DFT results

AgAlTe<sub>2</sub> in Pmc2<sub>1</sub> | DFT-r2SCAN | formation energy per atom -0.4 eV/atom
Ca<sub>5</sub>Tl<sub>4</sub>F<sub>2</sub> in I4/mmm | r2SCAN+rVV10, from the Fermi surface | direction-averaged plasma frequency 4.93 eV
BaSnN<sub>2</sub> in R-3m | DFT-r2SCAN | electron effective mass for density of states calculations 1.15 mₑ | smallest principal value of the conduction-band effective mass tensor 0.44 mₑ | m*<sub>e</sub> along the heaviest axis 0.61 mₑ | energy separation to the next conduction band at the CBM 1.93 eV | hole density-of-states effective mass 7.85 mₑ | m<sub>h</sub>* along the lightest direction 0.50 mₑ
Zr<sub>5</sub>PdBi<sub>3</sub> in P6<sub>3</sub>/mcm | PBEsol, at 300 K with vibrations | atomic volume at 300 K with phonon contributions (PBEsol) 21.87 Å3/atom
Co<sub>2</sub>ReN<sub>3</sub> in P4/mmm | DFT-r2SCAN | net magnetization 0.6 μ_B/atom
GdOsH<sub>8</sub> in I4mm | the learned potential PET-OMATPES, at its own relaxed structure and not DFT's | volume V after geometry optimisation with a machine-learned force field 8.19 Å3/atom | MLIP formation energy (MLIP-relaxed structures) -0.276 eV/atom | ML-potential decomposition energy (negative if stable, all structures relaxed with the same potential) 57 meV/atom
LiRh<sub>3</sub> in P-6m2 | DFT-r2SCAN (remark: the magnetic order is undecided) | maximum local magnetic moment 0.41 Bohr magnetons | magnetization 0.24 T | magnitude of the spin polarisation P at the Fermi energy 21 % | energy of the lowest non-ferromagnetic order relative to the ferromagnetic state 1 meV per magnetic atom
TiCuAl<sub>2</sub> in P4/mmm | isotropic Eliashberg theory in r2SCAN | T<sub>c</sub> (iso. Eliashberg, r2SCAN) 0.0 K
PbHfF<sub>6</sub> in Cmme | DFT-r2SCAN | ρ 7.44 g/cc | energy above the convex hull of competing phases -15 meV/atom | atomization energy per atom 5.35 eV/atom
CaBeC in P63/mmc | DFT-r2SCAN | net magnetization 0.0 μ_B/atom
SrBr<sub>2</sub> in P-3m1 | DFT-r2SCAN | V/N 39 Å3/atom; vs observed: SrBr2 (P4/n): volume 32.22 Å³/atom (diffraction)
Te<sub>2</sub>Se in C2 | optB86b-vdW | ρ 6.16 g/cc | energy above the convex hull of competing phases -13 meV/atom